Q: What does HISS+SOC give for hexagonal Ti2Te (space group P6_3/mmc)?
A: The calculated E_gap is 0.00 eV.

Q: What does LC-ωPBE give for orthorhombic HfSn2GeO8 (space group Cmm2)?
A: The calculated E_gap is 9.35 eV.

Q: What does DFT-HSE06 give for trigonal Sn2GeS5Se (space group P3m1)?
A: The calculated E_gap is 0.71 eV.

Q: What does RS-DDH give for BeH2 (space group I-42d)?
A: The calculated E_gap is 6.94 eV.

Q: What does DFT-HSE06 give for monoclinic AgSbO2 (space group C2/c) (on the lattice of NaSbO2)?
A: The calculated E_gap is 2.09 eV.

Task: estimate the HISS result for orthorhombic TaRuAgNi (space group Pmmm).
Answer: calculated E_gap 0.00 eV

Task: estimate the DFT-PBEsol result for tetragonal AgGaGeO4 (space group I-4) (on the lattice of AgAlGeO4).
Answer: calculated E_gap 0.91 eV

Q: What does DFT-HSE06 give for Ti3C (space group Immm)?
A: The calculated E_gap is 0.00 eV.

Q: What does DFT-HSE06 give for tetragonal aluminum monophosphide (AlP) (space group P4_2/mnm) (+1.5% uniaxial strain along [001])?
A: The calculated E_gap is 2.33 eV.
Experiment gives unstrained AlP (zincblende, F-43m) a band gap of 2.45 eV (298 K, indirect).

Task: estimate the DFT-HSE06 result for tetragonal K2BeO2 (space group I4/mmm).
Answer: calculated E_gap 4.23 eV

Q: What does DFT-HSE06 give for B3NP2 (space group Imm2) (+3.6% uniaxial strain along [001])?
A: The calculated E_gap is 1.58 eV.

Q: What does DFT-HSE06 give for hexagonal Nb4ZnAlN2 (space group P-6m2)?
A: The calculated E_gap is 0.00 eV.

Task: estimate the DFT-r2SCAN result for AgCuAl4 (space group P4/mmm).
Answer: calculated E_gap 0.00 eV

Q: What does DFT-r2SCAN give for monoclinic copper indium ditelluride (CuInTe2) (space group Cm)?
A: The calculated E_gap is 0.00 eV.
In the lab, CuInTe2 (I-42d) shows a band gap of 0.96 eV.

Q: What does DFT-HSE06 give for tetragonal ordered MgS0.2Te0.8 (space group I-4m2)?
A: The calculated E_gap is 3.04 eV.

Q: What does optB86b-vdW give for Ba3SrCa2S6 (space group Cm)?
A: The calculated E_gap is 2.14 eV.